DFT results

Formula; Space group; Case; experiment; Theory; Remark; Resistivity at 300 K [μΩ cm]
hafnium tungsten silicide (HfWSi); Ima2; -; -; r2SCAN; -; 45
lutetium gold germanide (LuAuGe); P63mc; +2% strain along the [1-100] axis, no transverse cell relaxation; unstrained LuAuGe (P63mc): resistivity 90 μΩ cm (polycrystal, 300 K); PBEsol; doubtful; 66
CaYZn2 intermetallic; Fm-3m; -; -; r2SCAN; -; 25
Cd3Zr intermetallic; P4/mmm; -; -; r2SCAN; -; 13
L12 Pt3Cu; Pm-3m; -; -; PBEsol; -; 8
PdZn5 intermetallic; P-62m; -; -; r2SCAN; -; 7
BaPdP; P-6m2; -; -; PBEsol; -; 32
Pd2AgZn6 intermetallic; P-62m; -; -; r2SCAN; -; 11